r²SCAN run on cubic Lu3InC [Pm-3m], (110) biaxial strain, ε = +0.8% finished: density of states within about 0.2 eV of the Fermi energy = 0.096 states/eV per atom, energy relative to the unstrained structure = 1.563 meV atom⁻¹, mean in-plane stress σ_∥ (positive = tensile) = 1.796 GPa
GGA-PBEsol run on monoclinic KRbCd2Ir2Cl12 [C2] finished: volume = 28.5 A^3/atom
r²SCAN run on monoclinic AgAuPbO2 [C2/c] finished: volume = 17.9 A^3/atom
PET-OMAD-S (machine-learned potential) run on monoclinic Ba3SrMg2Si4O14 [Cm], +1% axial strain in the [010] direction finished: volume = 14.8 A^3/atom
r²SCAN run on tetragonal MnFePtNi [P4mm] (remark: not the ground state) finished: magnetization M = 2.11 μ_B/atom
r²SCAN run on tetragonal Mn3Fe3Pt2Ni2 [P4mm], at 1.5 GPa finished: magnetization M = 2.15 μ_B/atom
PET-OMat-S (machine-learned potential) run on hexagonal KPtH3 [P63/mmc] finished: G_Hill = 14.09 GPa, Hill Young's modulus E_H = 36.40 GPa, elastic tensor component C11 = 30.60 GPa, elastic tensor component C12 = 12.59 GPa, elastic tensor component C13 = 5.52 GPa, elastic tensor component C33 = 229.7 GPa
WC run on trigonal Ta4V5 [P-3m1], cell parameters taken from Ta4Nb5 finished: calculated band gap = 0.00 eV
GGA-PBEsol run on tetragonal W2SO5 [P4mm], +3.6% [001]/[110] shear strain (remark: doubtful: it relaxed to a cell whose proportions differ from the given one's by over 8%) finished: calculated band gap = 0.43 eV
DFT-LDA run on TiMn2Pt [P4/mmm], spins up-up-down-down finished: highest spin moment of any atom = 1.701 Bohr magnetons, relative total energy (ferromagnetic start = 0) = 1.347 meV per Mn atom
r²SCAN run on tetragonal BaLa2Nb2O9 [I4/mmm] finished: calculated band gap = 1.95 eV
GGA-PBEsol run on monoclinic Y3Cu2Pd2Ga4 [Cm] finished: volume = 18.0 A^3/atom
r2SCAN+SOC run on M-Nb2O5 [I4/mmm], +2% uniaxial strain along [110], other dimensions held finished: average electron effective mass = 0.59 m0; vs lab value: Nb2O5 (α): electron mass 4 m_e (oxygen-deficient, n-type, Seebeck effect)
r²SCAN run on orthorhombic Nb5B6 [Cmmm], (100) biaxial strain, ε = -0.8% finished: density of states within about 0.4 eV of the Fermi energy = 0.263 states/eV per atom, energy relative to the unstrained structure = 2.663 meV atom⁻¹, mean in-plane stress σ_∥ (positive = tensile) = -4.974 GPa
r²SCAN run on BaFeS2O8 [P-3m1], +1.5% uniaxial strain along [0001] finished: volume = 14.6 A^3/atom
sX-LDA run on trigonal Hf3ZrS5Te3 [P3m1], (0001) biaxial strain, ε = +2.4% (remark: doubtful: the gap is so narrow that the bands may be crossed or inverted) finished: calculated direct gap E_g,dir = 0.468 eV
r²SCAN run on Li2MgNi3H9 [P-3m1] finished: calculated band gap = 0.00 eV
GGA-PBEsol run on Zr3TiO [Pm-3m] finished: volume = 17.4 A^3/atom
optB88-vdW run on tetragonal Nb5Mn [P4/mmm], +2% axial strain in the [100] direction finished: calculated band gap = 0.00 eV
SevenNet-0 (machine-learned potential) run on tetragonal SrAgAsS4 [I-4] finished: volume = 29.1 A^3/atom
GGA-PBEsol run on tetragonal Nb5V2 [I4/mmm], (001) biaxial strain, ε = -1.2% (remark: doubtful: the average over energy may be far from the value at the Fermi level itself, and can even change the other way) finished: density of states within about 0.2 eV of the Fermi energy = 1.477 states/eV per atom
optB88-vdW run on 2H-TaS2, -1.2% axial strain in the [1-100] direction finished: volume = 19.4 A^3/atom; vs lab value: unstrained TaS2 (P63/mmc): volume 19.18 Å³/atom (diffraction)
rSCAN run on tetragonal ZrNbGa [I4/mmm] finished: density of states within about 0.2 eV of the Fermi energy = 0.805 states/eV per atom
MACE-MPA-0 (machine-learned potential) run on orthorhombic Li3AgI4 [Pmm2] finished: energy relative to the ordered I-42m structure = 0.491 meV atom⁻¹